DFT results

| Formula | Symmetry | System | Functional | Remark | Calculated energy band gap [eV] | observed |
|---|---|---|---|---|---|---|
| VPt2Se3Te3 | Cm | - | hybrid DFT (HSE06) | - | 0.00 | - |
| Bi2Ge3O9 | P63/m | - | MS-PBEl | - | 3.35 | - |
| Pt-Cu compound Pt4Cu3 | R3 | - | hybrid DFT (HSE06) | - | 0.00 | - |
| La2C2As4ClF | Pm | - | hybrid DFT (HSE06) | - | 0.73 | - |
| Cr-Ru compound Cr5Ru3 | Cmmm | - | PBEsol+DMFT | - | 0.00 | Cr5Ru3 (phase not stated): band gap 0 eV (a metal, no gap) |
| rubidium nickel hydride Rb2NiH4 | I4/mmm | - | DFT (PBEsol) | - | 1.27 | - |
| C12H10O2 | P21/c | - | HSE06+D3 | - | 3.37 | - |
| rubidium manganese iodide Rb2MnI6 | Fm-3m | - | hybrid DFT (HSE06) | - | 0.00 | - |
| orthorhombic BaCu2Se2 | - | ε_biax = +3% in the (001) plane, all other strains zero | M06-HF | - | 7.11 | unstrained BaCu2Se2 (Pnma): band gap 1.63 eV (diffuse reflectance) |
| Ba2CoAu | R3m | - | DFT-LDA | - | 0.00 | - |
| enargite-type copper selenophosphate | - | - | evGW0@r²SCAN | doubtful: the result may owe much to the strain of another method's geometry | 0.71 | band gap 1.35 eV (optical band gap) |
| rubidium lithium copper arsenide RbLiCuAs | P21/m | under biaxial strain of +1% in the (001) plane | DSH | - | 1.77 | - |
| body-centered cubic elemental tin | - | at a pressure of 3 GPa | mBEEF | - | 0.00 | Sn (Fd-3m) at ambient pressure: band gap 0 eV (at an unstated temperature) |
| Ba-Pd-Ga compound BaPdGa6 | P4/mmm | under biaxial strain of +2% in the (001) plane | optB88-vdW | - | 0.00 | - |
| zinc monoselenide (ZnSe) | R3m | ε_biax = +1.5% in the (0001) plane, all other strains zero | mTASK | - | 2.85 | unstrained ZnSe (phase not stated): band gap 2.82 eV (direct, low temperature) |
| Sr2MgSe3 | P-3m1 | - | DFT (r2SCAN) | - | 2.65 | - |
| Sb3Se3O | P63/m | - | TPSS | - | 0.00 | - |
| calcium gold germanide CaAuGe2 | Cmcm | cell parameters taken from SrAuGe2 | TASK | - | 0.00 | - |
| aluminum gold oxide Al3AuO6 | P-1 | at a pressure of 6 GPa | hybrid DFT (HSE06) | - | 3.56 | - |
| tungsten sulfide W5S6 | P-31c | cell parameters taken from Cr5S6 | hybrid DFT (HSE06) | - | 0.00 | - |
| MoSn2S5Se | Cm | - | hybrid DFT (HSE06) | - | 0.36 | - |
| In2PbCl2Br2 | C2/m | +1.2% biaxial strain in the (001) plane | DFT-LDA | - | 1.56 | - |
| Nb2Mo2Cr6CoNi | P2/m | - | SCAN+rVV10 | - | 0.00 | - |
| Sn3Te2Se | R32 | - | hybrid DFT (HSE06) | - | 0.00 | - |
| manganese iron cobalt nitride Mn2FeCoN4 | I-4 | - | PBEsol+DMFT | - | 0.00 | - |
| Cs4Mg2Cd2Sb3As | Fmm2 | at a pressure of 1 GPa | PBE0-1/3 | - | 1.96 | - |
| indium yttrium aluminum nitride InYAl2N4 | P3m1 | under biaxial strain of -3% in the (0001) plane | evGW@r²SCAN | - | 2.60 | - |
| tellurium(VI) fluoride (TeF6) | Im-3m | at a pressure of 6 GPa | HSE06+D3 | - | 7.40 | - |
| V-Cr compound V2Cr3 | I4/mmm | under biaxial strain of -3% in the (001) plane | LAK | - | 0.00 | - |
| Ge3Si2C | Cm | at a pressure of 12 GPa | DFT (PBEsol) | - | 0.00 | - |
| copper cadmium gallium telluride CuCd2GaTe4 | I-42m | - | HSE03 | - | 1.12 | - |
| Fe-Pt-Pd-Ir compound Fe6PtPdIr2 | P4mm | - | hybrid DFT (HSE06) | not the ground state; doubtful: it relaxed to a cell whose proportions differ from the given one's by over 8% | 0.00 | - |